Calculated properties

Formula  Symmetry  Case  lab value  Functional  Remark  Result
Mn3Sn  Pm-3m  -  Mn3Sn (P63/mmc): volume 15.77 Å³/atom (diffraction)  DFT-HSE06  not the ground state  average volume per atom 19.0 Å^3/atom
F6HfKTl  P312  -  -  vdW-DF3-opt2  -  VRH shear modulus G 8.24 GPa; Young's modulus (Voigt–Reuss–Hill average) 22.03 GPa; elastic constant C11 47.51 GPa; elastic constant C12 32.95 GPa; elastic constant C13 13.27 GPa
O3PbZr  R-3  same cell size and shape as CaZrO3  -  DFT-HSE06  -  theoretical bandgap energy 3.82 eV
CaSiZn  I41md  -  -  HISS  -  theoretical bandgap energy 0.00 eV